Calculated properties

L10 NiFe, [100], [001] shear strain component = +1.12% by PBEsol → net magnetic moment 1.6 μB per atom [measured: unstrained Fe0.5Ni0.5 (alloy, Fm-3m): saturation moment per atom 1.65 μB (magnetisation)]
cubic Ni₇Si (space group Fm-3m, #225) by LDA → net magnetic moment 0.3 μB per atom
orthorhombic IrF₄ (iridium(IV) fluoride) (space group Fdd2, #43), ε_biax = -0.5% in the (100) plane by PBEsol → net magnetic moment 0.2 μB per atom
cubic VCrFe₄ (space group F-43m, #216) by WC (remark: doubtful) → net magnetic moment 1.5 μB per atom
orthorhombic MgFeIr (space group Imma, #74), ↑↑ spin arrangement by BEEF-vdW → net magnetic moment 0.7 μB per atom
trigonal Co₈RuIr (space group P3m1, #156) by r²SCAN → net magnetic moment 1.4 μB per atom
CuAl2-type iron digermanide, uniaxial strain ε = +0.75% along [001] by r2SCAN-L → net magnetic moment 0.4 μB per atom
tetragonal Gd₆Cu₂ZnAg₃ (space group I4mm, #107) by PBEsol → net magnetic moment 3.6 μB per atom
tetragonal Ti₂Co₃Ni₂Al₃ (space group P4mm, #99), uniaxial strain ε = +1.5% along [100] by r²SCAN → net magnetic moment 0.3 μB per atom
orthorhombic CaNiF₅ (space group Immm, #71) by AK13 → net magnetic moment 0.0 μB per atom
orthorhombic Mn₃SnN (space group Cmcm, #63) by r²SCAN (remark: doubtful: it relaxed to a cell whose proportions differ from the given one's by over 8%) → net magnetic moment 2.1 μB per atom [measured: Mn3SnN (perovskite, Pm-3m): saturation moment per atom 0.396 μB (ferromagnetic, per Mn atom)]
rhombohedral CrAs₂Se₆ (space group R3, #146), ε_biax = +2.4% in the (0001) plane by rev-vdW-DF2 → net magnetic moment 0.2 μB per atom
tetragonal FeIr₂Zn (space group P4/mmm, #123), ε_biax = +2% in the (001) plane by TPSS → net magnetic moment 0.0 μB per atom
Ta3NbCo8Ga4 (space group Pm-3m), spins alternating (001) planes by MS-B86bl → net magnetic moment 0.0 μB per atom
monoclinic H₄MnO₂F₂ (space group C2/m, #12) by r2SCAN+rVV10 → net magnetic moment 0.6 μB per atom
tetragonal Co₃Pt (space group I4/mmm, #139), uniaxial strain ε = -1.5% along [001] by PBEsol → net magnetic moment 1.4 μB per atom